DFT results

Formula	Symmetry	Case	measured	Theory	Remark	Calculated energy band gap [eV]
ordered HfSi0.75Ge0.25	P2/m	-	-	DFT-PBE	-	0.00
BaMgTi2O6	Pmm2	-	-	rSCAN	-	3.12
LuYO2F2	R3m	same cell size and shape as SmYO2F2	-	DFT-HSE06	-	6.73
B1 lead monoselenide	-	-2% uniaxial deformation along [111]	unstrained PbSe (rocksalt, Fm-3m): band gap = 0.26 eV (direct)	HSE06@PBE	-	0.57
ordered Na0.5Li0.5NbO3	R3	-	-	MS2	-	3.46
GaBNP	P-6m2	-	-	PBE+D3(BJ)	-	0.71
SrCaGaTaO6	I-4	+3.6% biaxial strain in the (001) plane	-	PBE0@PBE	-	6.73
stannic sulfide (SnS2)	-	two-dimensional structure, +4.5% equibiaxial in-plane strain	-	HSE06@PBE	-	2.48
cubic perovskite strontium titanium trioxide	-	biaxial ε∥ = +2%, (001) plane	unstrained SrTiO3 (Pm-3m): band gap = 3.2 eV (bulk)	GW (G0W0 from LDA)	-	3.32
KYHf2O6	Amm2	same cell size and shape as KLaHf2O6	-	RPBE	-	3.92
Ta2NbTiN4	P3m1	+0.5% biaxial strain in the (0001) plane	-	DFT-PBEsol	-	0.00
hawleyite (cadmium monosulfide)	-	biaxial ε∥ = +1.5%, (111) plane	unstrained CdS (zincblende, F-43m): band gap = 2.4 eV (300 K, direct)	PBEsol0	-	2.57
Hg3Zn3S5Se	P3m1	biaxial ε∥ = -2%, (0001) plane	-	LAK	doubtful: the gap is so narrow that the bands may be crossed or inverted	0.14
cadmium germanium diphosphide (CdGeP2)	I-42d	same cell size and shape as ZnGeP2	unstrained CdGeP2 (chalcopyrite, I-42d): band gap = 1.72 eV (298 K, direct)	HSE06@PBE	-	2.05
LiErSe2	R-3m	biaxial ε∥ = -1.2%, (0001) plane	-	DFT (LDA)	-	0.00
TiAsCl	P3m1	biaxial ε∥ = +2%, (0001) plane	-	DFT (LDA)	-	0.67
Sc2LuAlO6	R3	-	-	DFT-PBE	-	4.40
InPS4	I-4	+2% biaxial strain in the (001) plane	unstrained InPS4 (I-4): band gap = 3.44 eV	GLLB-SC	-	4.08
ordered Hf0.75Zr0.25S2	P-42m	-	-	HSE06@PBE	-	1.89
orthorhombic silicon diphosphide	Pbam	+3% shear deformation between [010] and [001]	unstrained SiP2 (Pbam): optical gap = 1.89 eV (300 K, optical absorption)	HSE06@PBE	-	1.84
MnCo2Pd	P4mm	-	-	DFT-r2SCAN	-	0.00
zirconium(IV) oxide (ZrO2)	P42/nmc	-	band gap = 5.8 eV (tetragonal)	DFT-r2SCAN	-	4.57
B2NAs	P-6m2	same cell size and shape as B2NP	-	DFT-HSE06	doubtful: the step to a band edge, which was taken from another method's bands, may not hold here	0.37
ordered AlP0.8As0.2	I-4	biaxial ε∥ = -3%, (001) plane	-	HSE06@PBE	-	1.97
LiMgPdSn-type CrFeCoGa	-	-	-	DFT (LDA)	doubtful	0.00
TaWRu6	P4/mmm	-	-	DFT (LDA)	-	0.00
LaAsTe	Pnma	biaxial ε∥ = +1.2%, (001) plane	-	PBE+D3(BJ)	doubtful: the gap is so narrow that the bands may be crossed or inverted	0.04
GeTi2O6	C222	-	-	DFT-r2SCAN	-	4.22
AlB3As4	Imm2	-	-	PBE+D3	-	0.48
Sn4S5Te2Se	-	sheet, +0.5% biaxial strain in its plane	-	DFT-PBE	-	0.00
Fe3CoNi8	Pmmm	-	-	DFT-PBEsol	-	0.00
NbMoO4	C2/m	+1.2% biaxial strain in the (010) plane	-	DFT-PBEsol	-	0.00